Computed values

At the HSE06 level, rhombohedral MgCdSeTe (space group R3m, No. 160) (at the lattice parameters of MgZnSeTe) shows a calculated band gap of 2.02 eV. According to SCAN+rVV10, tetragonal Ba₂RuRhGe₂ (space group P4̄m2, No. 115) (uniaxial strain ε = -1% along [100]) has a calculated band gap of 0.00 eV. According to HSE06, chalcopyrite ZnSnP2 (space group I-42d) (+1.5% uniaxial strain along [110]) has a calculated band gap of 1.62 eV. In experiments on unstrained ZnSnP2 (I-42d), the band gap is 1.45 eV (298 K). According to WC, rhombohedral Ti₂Pt₂GeSi (space group R3m, No. 160) has a calculated band gap of 0.89 eV. According to HSE06, monoclinic Ga₄NP₂As (space group Cm, No. 8) has a calculated band gap of 0.46 eV. At the HSE12 level, copper molybdate-III (remark: not the ground state) shows a calculated band gap of 3.51 eV. At the HSE06 level, Zn3Ge5 (space group R-3m) shows a calculated band gap of 0.00 eV. According to LDA, In2SrCl2Br2 (space group C2/m) has a calculated band gap of 2.56 eV. According to LDA, trigonal Ca₂SnSe₃ (space group P3̄m1, No. 164) has a calculated band gap of 1.22 eV. At the r2SCAN level, A15 V₃Al shows a calculated band gap of 0.00 eV. Experiment gives it a band gap of 0 eV (A15, a metal, no gap). According to HSE03, trigonal Ba₃PbSn₂O₉ (space group P3̄m1, No. 164) has a calculated band gap of 1.23 eV. According to MN12-SX, orthorhombic Pb₃CdS₄ (space group Pmmm, No. 47) has a calculated band gap of 0.92 eV. At the LDA level, triclinic Ag₂Sc₂SeSTe₂ (space group P1, No. 1) (at the lattice parameters of Ag₂In₂SeSTe₂) shows a calculated band gap of 1.33 eV. According to B1WC, monoclinic Zn₃AsCl₃ (space group Pm, No. 6) has a calculated band gap of 2.12 eV. At the PBEsol level, tetragonal Ti₃TaRu₄ (space group P4/mmm, No. 123) shows a calculated band gap of 0.00 eV. At the MVS level, monoclinic manganese niobate (MnNb₂O₆) (space group C2/m, No. 12) shows a calculated band gap of 2.28 eV. According to rVV10, trigonal Bi₃SbTe₄I₄ (space group P3m1, No. 156) has a calculated band gap of 0.92 eV. At the HSE06 level, monoclinic PtPdSe₄ (space group P2₁/c, No. 14) shows a calculated band gap of 1.04 eV. According to HSE06, orthorhombic magnesium telluride (MgTe) (space group Pmmn, No. 59) has a calculated band gap of 3.17 eV. In experiments on MgTe (F-43m), the band gap is 3.5 eV (quoted in the Experimental column of Table 1). At the r2SCAN level, orthorhombic potassium nitrate (KNO₃) (space group Pmmn, No. 59) shows a calculated band gap of 3.53 eV. At the PBEsol level, orthorhombic Ca₂BiSb₂ (space group Immm, No. 71) (biaxially strained by +2.4% in the (100) plane, cell otherwise fixed) shows a calculated band gap of 0.00 eV. According to RS-DDH, MgZn3S2Se2 (space group Pm) has a calculated band gap of 2.99 eV. At the PBE0-1/3 level, cubic aluminum niobate (AlNbO₄) (space group F4̄3m, No. 216) shows a calculated band gap of 8.12 eV. At the HSE06 level, orthorhombic SiGe (space group Pnnm, No. 58) shows a calculated band gap of 0.95 eV. Experimentally, Si0.5Ge0.5 (alloy, amorphous) has an optical gap of 1.45 eV (film, hydrogenated a-Si,Ge:H, about 50 at.% Ge, glow discharge, Tauc plot). At the r²SCAN+D3(BJ) level, rhombohedral Mg₂Cd₃S₅ (space group R3̄m, No. 166) shows a calculated band gap of 1.57 eV. According to r2SCAN, orthorhombic iridium monoboride (IrB) (space group Immm, No. 71) has a calculated band gap of 0.00 eV. At the BLYP level, tetragonal CoPt₄ (space group I4/m, No. 87) shows a calculated band gap of 0.00 eV. At the B1WC level, orthorhombic Ag₂GeS₂Te (space group Cmc2₁, No. 36) shows a calculated band gap of 1.42 eV. According to PBEsol+DMFT, ZrTiZn (space group P4/nmm) has a calculated band gap of 0.00 eV. At the evGW0@r²SCAN level, Sc2InAl3N6 (space group Pm) shows a calculated band gap of 3.00 eV. According to r²SCAN+SOC, K2AuCl4 (space group P4/mmm) (remark: doubtful: a missing or small moment may come from starting with too little spin, or none) has a calculated band gap of 0.00 eV. At the optB88-vdW level, Nb3W4Mo (space group P4/mmm) shows a calculated band gap of 0.00 eV.